DFT results

Ga4SnSe7 (Pc), on the r2SCAN+rVV10 structure
functional: DD-r2SCANH with spin-orbit coupling
computed least direct gap: 2.97 eV
expt.: band gap 2.55 eV (monoclinic, single crystal)

infinite-layer LaNiO$_{2}$
functional: PBE0
isotropic shear modulus: 68.9 GPa
isotropic Young's modulus: 180 GPa
isotropic Poisson's ratio: 0.308
elastic constant C11: 323 GPa
elastic constant C12: 141 GPa
elastic constant C13: 58.5 GPa

Y$_{5}$Si$_{3}$ (P6$_{3}$/mcm, No. 193)
functional: BEEF-vdW
formation energy: -0.72 eV/atom

Fe$_{4}$O$_{5}$ (Cmcm, No. 63)
functional: B3LYP
remark: perhaps far from converged in the k-mesh
isotropic shear modulus: 72.0 GPa
isotropic Young's modulus: 190 GPa
isotropic Poisson's ratio: 0.320
elastic constant C11: 340 GPa
elastic constant C12: 109 GPa
elastic constant C13: 112 GPa

B19 TiPd
functional: DFT (LDA)
magnetic moment: 0.00 μB/atom

palladium (Pd)
functional: DFT-r2SCAN
magnetic moment: 0.46 μB/atom

BaMnO3 (P63mc)
functional: DFT (LDA)
volume: 12.6 Å³/atom
expt.: BaMnO3 (P63/mmc): volume 13.03 Å³/atom (diffraction)

CaCl2-type calcium bromide (Pnnm, No. 58), structure relaxed with r2SCAN+rVV10
functional: RPA
cohesive energy: 3.61 eV per atom
expt.: cohesive energy 257.3 kcal/mol (experimental atomization energy per formula unit)

RTA (rubidium titanyl arsenate)
functional: HSEsol
lattice constant a: 13.157 Å
lattice constant b: 6.630 Å
lattice constant c: 10.678 Å
expt.: a = 13.26, b = 6.677, c = 10.766 Å (295 K, diffraction, on the paper's own axes)

CuSiO3·H2O (R-3)
functional: revPBE
spin moment of Cu: 0.60 μB

beta-potassium chromate
functional: DFT (LDA)
electronic permittivity: 3.02

LuCoC$_{2}$ (Amm2, No. 38)
functional: RPBE
formation energy: -0.27 eV/atom

MgAgAs-type ErPdSb
functional: rVV10
elastic constant C33: 135 GPa
elastic constant C44: 45.2 GPa
elastic constant C66: 45.2 GPa

C14 GdRu$_{2}$
functional: HSEsol
spin moment of Gd: 7.18 μB
spin moment of Ru: 0.73 μB

NaYTe$_{4}$O$_{10}$ (P4$_{2}$/nbc, No. 133)
functional: HSEsol
volume: 16.4 Å³/atom
expt.: volume 16.82 Å³/atom (298 K, diffraction)

wakefieldite (yttrium orthovanadate)
functional: DFT (LDA)
static dielectric constant: 10.9
expt.: static permittivity 11.03 (polycrystal, microwave TE01δ resonator)

Re4Si7 (Cm)
functional: MS2
lattice constant a: 23.077 Å
lattice constant b: 3.128 Å
lattice constant c: 8.286 Å
cell angle β: 92.69 degrees

beta-NaFeO2-type lithium thioindate
functional: LAK
formation energy: -1.22 eV/atom

zircon-type gadolinium vanadate
functional: BEEF-vdW
bulk modulus: 114 GPa
expt.: bulk modulus 114.6 GPa (powder, ultrasonic measurements)

scheelite strontium tungstate
functional: BLYP
volume: 15.8 Å³/atom

hemimorphite (Zn$_{4}$Si$_{2}$O$_{7}$(OH)$_{2}$·H$_{2}$O)
functional: PBE0
lattice constant a: 8.465 Å
lattice constant b: 10.740 Å
lattice constant c: 5.121 Å
expt.: a = 8.366, b = 10.714, c = 5.113 Å (70 K, diffraction, on the paper's own axes)

monoclinic lithium carbonate
functional: DFT-PBEsol
remark: of the electrons alone, at long wavelengths
refractive index: 1.56
birefringence: 0.156
expt.: refractive index 1.43 (monoclinic, at 589 nm, lower of two listed values)

beta-potassium hexafluoroaluminate
functional: r2SCAN+rVV10
formation energy: -3.48 eV/atom
expt.: K3AlF6 (I41/a): formation enthalpy -3326.3 kJ/mol (298 K)

chromium gallium carbide (Cr$_{2}$GaC) (P6$_{3}$/mmc, No. 194)
functional: vdW-DF3-opt2
isotropic shear modulus: 120 GPa
isotropic Young's modulus: 294 GPa
isotropic Poisson's ratio: 0.228
elastic constant C11: 322 GPa
elastic constant C12: 81.3 GPa
elastic constant C13: 122 GPa

diiron arsenide (Fe$_{2}$As) (P4/nmm, No. 129)
functional: PBEsol, Reuss's bound, as under hydrostatic pressure
bulk modulus: 167 GPa
expt.: bulk modulus 168.6 GPa (high-pressure synchrotron X-ray diffraction)

inverse spinel nickel ferrite (Imma, No. 74)
functional: r2SCAN+U, Reuss's bound at 300 K
bulk modulus: 191 GPa
expt.: NiFe2O4 (Fd-3m): bulk modulus 187.7 GPa (polycrystal, 298 K, adiabatic)

α-ThSi2-type lanthanum disilicide
functional: revPBE
volume: 22.1 Å³/atom

Cd$_{4}$As$_{2}$I$_{3}$ (Pa-3, No. 205), structure relaxed with r2SCAN+rVV10
functional: G₀W₀@HSE06
computed least direct gap: 2.52 eV

Sm-211 (BaSm$_{2}$CuO$_{5}$)
functional: r2SCANh
remark: 4f levels left out
computed least direct gap: 3.01 eV

TmAu3 (Pmmn)
functional: PBE0
lattice constant a: 4.977 Å
lattice constant b: 6.090 Å
lattice constant c: 5.083 Å
expt.: a = 5.068, b = 6.03, c = 4.93 Å (diffraction, on the paper's own axes)

alpha-Al2O3 (R-3c)
functional: PBE+D3
static dielectric constant: 10.5
expt.: static permittivity 9.9 (α, ceramic, at 1 GHz)

ceria (cerium dioxide) (Fm-3m, No. 225)
functional: revTPSS
elastic constant C33: 347 GPa
elastic constant C44: 57.4 GPa
elastic constant C66: 57.4 GPa
expt.: C44 60 GPa (fluorite, single crystal, 298 K)